Simulation summary

formula, space group, system, method, result, measured
BeCd2S2Se, Imm2, -, GLLB-SC, calculated minimum direct band gap 2.876 eV, -
calcium zinc oxide CaZn5O6, P3m1, -, HSE06, calculated minimum direct band gap 2.453 eV, -
C20H16Cl4Cu4N4, P-1, -, DD-RSH-CAM, calculated minimum direct band gap 4.724 eV, -
cesium cadmium gallium phosphide CsCdGaP2, C2/m, -, r2SCAN+D3(BJ), calculated minimum direct band gap 0.761 eV, -
InAlPAs, Pmm2, -1.5% uniaxial strain along [001], HSE06@PBE, calculated minimum direct band gap 1.881 eV, -
yttrium tantalum niobium oxide Y4Ta3NbO16, C2, -, r2SCAN, calculated minimum direct band gap 4.149 eV, -
SnMg2SiN4, I-4, "biaxial ε∥ = -3%, (001) plane", HSE06, calculated minimum direct band gap 3.802 eV, -
Al7P2As4Sb, R3m, at p = 4 GPa, r2SCAN, calculated minimum direct band gap 1.306 eV, -
dimercury diiodide, I4/mmm, -, HSE06+D3, calculated minimum direct band gap 2.760 eV; hole effective mass (harmonic mean over directions) 0.664 m_0, -
TaSr2NO3, Immm, at p = 4 GPa, M11, calculated minimum direct band gap 7.046 eV, -
carbon dioxide-III, Cmce, -, GLLB-SC, calculated minimum direct band gap 11.61 eV, -
Cd4ZnSe2Te3, Cm, in the ZnHg4Se2Te3 lattice, mBEEF, calculated minimum direct band gap 0.878 eV, -
Cs2HgSe2, C2/m, -1.2% biaxial strain in the (001) plane, HSEsol, calculated minimum direct band gap 2.600 eV, "Cs2HgSe2 (Pbam): optical gap 3.0 eV (at an unstated temperature, by diffuse reflectance, on a powder)"
barium strontium calcium sulfide BaSr2CaS4, Cmmm, "biaxial ε∥ = -2%, (001) plane", HSE06, calculated minimum direct band gap 3.160 eV; hole effective mass (harmonic mean over directions) 0.537 m_0; strain energy per atom 7.450 meV atom⁻¹; ⟨σ∥⟩ (tension positive) -2.202 GPa, -
Ca3SbBrCl2, P4/mmm, -, WC, calculated minimum direct band gap 1.549 eV, -
Mg2SeS, Pmc21, -, GW (G0W0@PBEsol), calculated minimum direct band gap 4.470 eV; 50th-percentile optical transition energy 8.059 eV, -